First-principles data

We ran WC on the yttrium cobalt manganese oxide Y2CoMnO6 (space group R-3, No. 148) and found that its magnetization M is 0.40 μB per atom.
When Ti2Co4GaAl intermetallic (space group I-4m2, No. 119) is calculated with MS-B86bl, the magnetization M is 0.25 μB per atom.
We ran r2SCAN on Ba3MnSb2O6 (space group P-3m1, No. 164) (at 6 GPa) and found that its magnetization M is 0.37 μB per atom.
We ran r2SCAN on Mn2Pd4SiGe (space group Amm2, No. 38) (spins alternating (110) planes) and found that its magnetization M is 0.00 μB per atom.
When the manganese nitride Mn3N2 (space group I4/mmm, No. 139) (+2% biaxial strain in the (001) plane) is calculated with r²SCAN+SOC (remark: not the ground state), the magnetization M is 1.79 μB per atom.
When Mn2Mo intermetallic (space group C2/m, No. 12) is calculated with PBEsol, the magnetization M is 0.77 μB per atom.
We ran r2SCAN on Nb2WMoO8 (space group Cmmm) and found that its magnetization M is 0.11 μB per atom.
We ran r2SCAN on Sc4RuCo (space group P4/mmm) and found that its magnetization M is 0.16 μB per atom.
When the iron rhodium germanide Fe2Rh3Ge (space group P-3m1, No. 164) (on the lattice of Fe2Co3Ge) is calculated with PBEsol, the magnetization M is 1.19 μB per atom.
When the iron nickel antimonide FeNi2Sb (space group Fm-3m, No. 225) is calculated with LDA (VWN) (remark: not the ground state), the magnetization M is 0.76 μB per atom.
We ran PBEsol+U on CaLaGdCu6 intermetallic (space group P6/mmm, No. 191) and found that its magnetization M is 0.84 μB per atom.
We ran HSE06 on the thallium iron selenide Tl2FeSe2 (space group Ibam, No. 72) (on the lattice of K2FeSe2) and found that its magnetization M is 0.80 μB per atom.
When Ru2CoPt4Cu intermetallic (space group P4/mmm, No. 123) (-1.5% biaxial strain in the (001) plane, other dimensions held) is calculated with HSE06, the magnetization M is 0.92 μB per atom.
When MnRu2Co intermetallic (space group I4/mmm, No. 139) is calculated with r2SCAN (remark: not the ground state), the magnetization M is 0.73 μB per atom.
We ran rVV10 on Ti3VS6Se2 (space group P3m1, No. 156) (on the lattice of W3VS6Se2) and found that its magnetization M is 0.07 μB per atom.
When Mn2Ga5 (space group P4/mbm) (+1.2% biaxial strain in the (110) plane) is calculated with r2SCAN, the magnetization M is 0.76 μB per atom. When unstrained Mn2Ga5 (P4/mbm) is measured, the saturation moment per atom is 0.3871 μB (magnetisation measurement).
When Ni3Co intermetallic (space group P63/mmc, No. 194) (-2.4% biaxial strain in the (0001) plane) is calculated with HISS (remark: doubtful: the run may have ended in a false, metastable or unconverged electronic or spin state), the magnetization M is 1.07 μB per atom. Experimentally, unstrained Ni3Co (Fm-3m) has a saturation moment per atom of 0.9 μB (extrapolated to 0 K and infinite field, magnetic induction).
We ran WC on the iron gallium nitride Fe6Ga2N (space group Fm-3m, No. 225) and found that its magnetization M is 1.08 μB per atom.
We ran r²SCAN-L on the yttrium cobalt phosphide YCo2P2 (space group I4/mmm, No. 139) and found that its magnetization M is 0.28 μB per atom.
When MgMnRu4Ga2 intermetallic (space group P4/mmm, No. 123) (at 7.5 GPa) is calculated with GAM, the magnetization M is 0.17 μB per atom.
When VMo2TaS8 (space group P3m1) is calculated with r²SCAN+rVV10, the magnetization M is 0.13 μB per atom.
We ran LDA on the manganese bismuth oxide MnBiO3 (space group Pm-3m, No. 221) and found that its magnetization M is 0.74 μB per atom. Measurements on MnBiO3 (monoclinic perovskite, C2/c) find a saturation moment per atom of 0.72 μB.
When the lithium yttrium ruthenium oxide LiY2RuO6 (space group C2/m, No. 12) (at 5 GPa) is calculated with HLE17, the magnetization M is 0.30 μB per atom.
When the sodium gold cobalt oxide Na2AuCoO4 (space group Pm, No. 6) (+1% biaxial strain in the (100) plane) is calculated with r2SCAN, the magnetization M is 0.00 μB per atom.